Compound	Space group	Case	Functional	Result	lab value
galena (PbS)	-	-	PBEsol	shear modulus (VRH average) 33.00 GPa; Hill Young's modulus E_H 83.66 GPa; elastic constant C11 148.6 GPa; elastic constant C12 15.69 GPa; elastic constant C44 19.79 GPa; Hill-averaged Poisson ratio 0.268	shear modulus 31.9 GPa (galena, 298 K, isotropic average), Young's modulus 84 GPa (cubic, polycrystal, 293 K), C11 126.1 GPa (rock salt, 300 K), C12 29.8 GPa (300 K), C44 24.8 GPa (300 K), Poisson's ratio 0.276 (isotropic average of measured elastic constants)
half-Heusler HfPtGe	F-43m	+1% biaxial strain in the (110) plane	PBEsol	shear modulus (VRH average) 64.12 GPa; Hill Young's modulus E_H 169.2 GPa; E(ε) − E(0) 2.745 meV per atom; mean biaxial stress (tension positive) 2.682 GPa; Hill-averaged Poisson ratio 0.319	-
hexagonal MoTa2N3	P-6, #174	-	MACE-MPA-0 (machine-learned potential)	shear modulus (VRH average) 68.51 GPa; Hill Young's modulus E_H 190.6 GPa; elastic constant C11 380.2 GPa; elastic constant C12 297.6 GPa; elastic constant C13 205.4 GPa; elastic constant C33 447.1 GPa	-
trigonal ordered PbS0.5Se0.5	P3m1, #156	-	MACE-MPA-0 (machine-learned potential)	shear modulus (VRH average) 15.22 GPa; Hill Young's modulus E_H 39.09 GPa; elastic constant C11 53.90 GPa; elastic constant C12 26.28 GPa; elastic constant C13 19.05 GPa; elastic constant C33 40.40 GPa	-
trigonal AlCuAg2	P3m1, #156	-	PET-OMat-S (machine-learned potential)	shear modulus (VRH average) 24.14 GPa; Hill Young's modulus E_H 66.95 GPa; elastic constant C11 127.9 GPa; elastic constant C12 90.04 GPa; elastic constant C13 71.96 GPa; elastic constant C33 166.6 GPa	-
trigonal GaAlScN3	P3m1, #156	-	PET-OMAD-S (machine-learned potential)	shear modulus (VRH average) 141.2 GPa; Hill Young's modulus E_H 350.4 GPa; elastic constant C11 453.8 GPa; elastic constant C12 130.7 GPa; elastic constant C13 91.61 GPa; elastic constant C33 490.2 GPa	-
brucite (MgH2O2)	-	-1% [11-20] uniaxial strain	PBE+D3(BJ)	shear modulus (VRH average) 43.67 GPa; Hill Young's modulus E_H 104.9 GPa; E(ε) − E(0) 0.452 meV per atom; stress along the uniaxial loading direction (positive for tension) -1.556 GPa; Hill-averaged Poisson ratio 0.202	unstrained MgH2O2 (P-3m1): shear modulus 35.8 GPa (Brillouin elastic constants)
tetragonal Ag4Sc	I4/m, #87	-	PET-OMAD-S (machine-learned potential)	shear modulus (VRH average) 41.58 GPa; Hill Young's modulus E_H 110.7 GPa; elastic constant C11 145.5 GPa; elastic constant C12 82.55 GPa; elastic constant C13 96.70 GPa; elastic constant C33 136.2 GPa	-
trigonal HfTaC2	P-3m1, #164	-	PET-OMAD-S (machine-learned potential)	shear modulus (VRH average) 148.8 GPa; Hill Young's modulus E_H 373.2 GPa; elastic constant C11 446.6 GPa; elastic constant C12 104.6 GPa; elastic constant C13 154.8 GPa; elastic constant C33 586.3 GPa	HfTaC2 (alloy, Fm-3m): Young's modulus 549 GPa (95.7% dense)
Cd2HgS2Se	I-4m2	-	PET-MAD-S 1.6 (machine-learned potential)	shear modulus (VRH average) 13.70 GPa; Hill Young's modulus E_H 37.87 GPa; elastic constant C11 78.58 GPa; elastic constant C12 34.76 GPa; elastic constant C13 48.55 GPa; elastic constant C33 62.02 GPa	-
β-cristobalite SiO2	I-42d	-1.5% biaxial strain in the (110) plane	PBEsol	shear modulus (VRH average) 27.41 GPa; Hill Young's modulus E_H 60.45 GPa; E(ε) − E(0) 1.989 meV per atom; mean biaxial stress (tension positive) -1.216 GPa; Hill-averaged Poisson ratio 0.103	unstrained SiO2 (amorphous, fused quartz): shear modulus 31 GPa (293 K); unstrained SiO2 (amorphous, fused silica): Young's modulus 72 GPa (fibre), Poisson's ratio 0.165 (298 K)
LiZnN	F-43m	-	PBEsol	shear modulus (VRH average) 93.01 GPa; Hill Young's modulus E_H 224.0 GPa; elastic constant C11 291.5 GPa; elastic constant C12 43.54 GPa; elastic constant C44 76.65 GPa	-
BN	F-43m	-	PBEsol	shear modulus (VRH average) 389.7 GPa; Hill Young's modulus E_H 875.2 GPa; elastic constant C11 792.9 GPa; elastic constant C12 183.9 GPa; elastic constant C44 459.7 GPa	shear modulus 409 GPa (cubic, isotropic average), Young's modulus 850 GPa (cubic, polycrystal, bulk, 100 nm indent depth, nanoindentation), C11 820 GPa, C12 190 GPa (cubic, 298 K), C44 480 GPa
ferroelectric NbLiO3	-	P = 8 GPa	PBEsol	shear modulus (VRH average) 77.95 GPa; Hill Young's modulus E_H 199.6 GPa; elastic constant C11 247.8 GPa; elastic constant C12 92.56 GPa; elastic constant C13 102.6 GPa	NbLiO3 (R3c) at ambient pressure: shear modulus 68 GPa, Young's modulus 170 GPa, C13 75 GPa (single crystal, constant field); NbLiO3 (trigonal, R3c) at ambient pressure: C11 203 GPa (298 K), C12 53 GPa (single crystal, 298 K)
tetragonal SnPb2S2Se	I4/mmm, #139	-	PBEsol	shear modulus (VRH average) 30.89 GPa; Hill Young's modulus E_H 78.68 GPa; elastic constant C11 98.08 GPa; elastic constant C12 60.83 GPa; elastic constant C13 14.22 GPa; elastic constant C33 146.1 GPa	-
tetragonal TiLuN2	P4/mmm, #123	-	PET-OMAD-S (machine-learned potential)	shear modulus (VRH average) 179.0 GPa; Hill Young's modulus E_H 414.7 GPa; frequency of the highest optical mode at Γ in the computed cell 617.4 cm⁻¹; formation energy referenced to the Fm-3m phases of LuN and TiN 124.2 meV per atom; Hill-averaged Poisson ratio 0.158; longitudinal acoustic velocity (polycrystalline average) 6.786 km/s	-
AlN	F-43m	-	PBEsol	shear modulus (VRH average) 120.2 GPa; Hill Young's modulus E_H 300.6 GPa; elastic constant C11 287.2 GPa; elastic constant C12 157.8 GPa; elastic constant C44 181.6 GPa	AlN (P63mc): shear modulus 131 GPa; AlN (hexagonal, P63mc): Young's modulus 350 GPa (ceramic, approximate)
scheelite-type BaWO4	I41/a	-	PET-OMAD-S (machine-learned potential)	shear modulus (VRH average) 24.50 GPa; Hill Young's modulus E_H 64.72 GPa; elastic constant C11 93.77 GPa; elastic constant C12 56.45 GPa; elastic constant C13 41.57 GPa; elastic constant C33 81.01 GPa	-
rhombohedral ZnGeN2	R-3m, #166	-0.5% equibiaxial strain in (0001)	PBEsol	shear modulus (VRH average) 105.4 GPa; Hill Young's modulus E_H 273.4 GPa; elastic constant C11 464.0 GPa; elastic constant C12 133.7 GPa; elastic constant C13 98.60 GPa	-
cubic ordered Mg0.25Zn0.75S	P-43m, #215	-	PET-OMAD-S (machine-learned potential)	shear modulus (VRH average) 27.91 GPa; Hill Young's modulus E_H 73.94 GPa; frequency of the highest optical mode at Γ in the computed cell 360.7 cm⁻¹; formation energy referenced to the F-43m phases of ZnS and MgS 10.37 meV per atom; Hill-averaged Poisson ratio 0.325; longitudinal acoustic velocity (polycrystalline average) 5.453 km/s	-
KLuS2	R-3m	-	PET-OMAD-S (machine-learned potential)	shear modulus (VRH average) 19.27 GPa; Hill Young's modulus E_H 50.32 GPa; elastic constant C11 68.02 GPa; elastic constant C12 35.24 GPa; elastic constant C13 28.72 GPa; elastic constant C33 67.67 GPa	-
rhombohedral AlBAs2	R3m, #160	+0.8% equibiaxial strain in (0001)	PBEsol	shear modulus (VRH average) 58.50 GPa; Hill Young's modulus E_H 143.1 GPa; elastic constant C11 157.9 GPa; elastic constant C12 39.19 GPa; elastic constant C13 42.30 GPa	-
GeSi3	P-4m2	+1.2% biaxial strain in the (110) plane	PBEsol	shear modulus (VRH average) 58.96 GPa; Hill Young's modulus E_H 142.7 GPa; E(ε) − E(0) 2.876 meV per atom; mean biaxial stress (tension positive) 1.844 GPa; Hill-averaged Poisson ratio 0.210; longitudinal acoustic velocity (polycrystalline average) 7.179 km/s	-
tetragonal AlGa2BN4	P-42m, #111	+0.75% equibiaxial strain in (001)	PBEsol	shear modulus (VRH average) 138.8 GPa; Hill Young's modulus E_H 344.0 GPa; elastic constant C11 355.6 GPa; elastic constant C12 146.7 GPa; elastic constant C13 164.0 GPa	-
RbBiS2	R-3m	-	PBEsol	shear modulus (VRH average) 23.64 GPa; Hill Young's modulus E_H 59.61 GPa; elastic constant C11 76.27 GPa; elastic constant C12 21.47 GPa; elastic constant C13 27.45 GPa	-
α-BeSO4	-	-1% equibiaxial strain in (001)	PBEsol	shear modulus (VRH average) 33.90 GPa; Hill Young's modulus E_H 76.16 GPa; elastic constant C11 81.85 GPa; elastic constant C12 -20.26 GPa; elastic constant C13 27.33 GPa	-
YAu	Pm-3m	on the lattice of YCu	PET-OMAD-S (machine-learned potential)	shear modulus (VRH average) 43.46 GPa; Hill Young's modulus E_H 118.4 GPa; elastic constant C11 178.2 GPa; elastic constant C12 125.0 GPa; elastic constant C44 60.40 GPa; Hill-averaged Poisson ratio 0.362	-
cubic Ge5C3	P-43m, #215	-	PET-OMAD-S (machine-learned potential)	shear modulus (VRH average) 87.67 GPa; Hill Young's modulus E_H 215.4 GPa; frequency of the highest optical mode at Γ in the computed cell 624.4 cm⁻¹; ΔH_mix from the Fd-3m end members Ge and C 564.8 meV per atom; Hill-averaged Poisson ratio 0.228; calculated Vickers hardness (empirical relation) 13.24 GPa	-
silver subfluoride (Ag2F)	-	-	PET-OMAD-S (machine-learned potential)	shear modulus (VRH average) 25.70 GPa; Hill Young's modulus E_H 71.14 GPa; elastic constant C11 127.6 GPa; elastic constant C12 70.30 GPa; elastic constant C13 84.77 GPa; elastic constant C33 229.2 GPa	-
rhombohedral Ga2Se3	R-3c, #167	-	PET-OMAD-S (machine-learned potential)	shear modulus (VRH average) 16.18 GPa; Hill Young's modulus E_H 45.16 GPa; elastic constant C11 110.5 GPa; elastic constant C12 68.52 GPa; elastic constant C13 44.73 GPa; elastic constant C33 113.5 GPa	Ga2Se3 (F-43m): Young's modulus 60.5 GPa (Berkovich nanoindentation)
trigonal H2CdO2	P-3m1, #164	+2% equibiaxial strain in (0001)	PBE+D3(BJ)	shear modulus (VRH average) 23.20 GPa; Hill Young's modulus E_H 59.27 GPa; elastic constant C11 104.1 GPa; elastic constant C12 47.41 GPa; elastic constant C13 20.74 GPa	-
cubic Pt3Rh	Pm-3m, #221	-	PET-OMAD-S (machine-learned potential)	shear modulus (VRH average) 85.06 GPa; Hill Young's modulus E_H 231.1 GPa; frequency of the highest optical mode at Γ in the computed cell 213.1 cm⁻¹; ΔH_mix from the Fm-3m end members Pt and Rh -16.82 meV per atom; Hill-averaged Poisson ratio 0.358; longitudinal acoustic velocity (polycrystalline average) 4.438 km/s	Pt3Rh (alloy, Fm-3m): Young's modulus 201.3 GPa (compiled from Darling)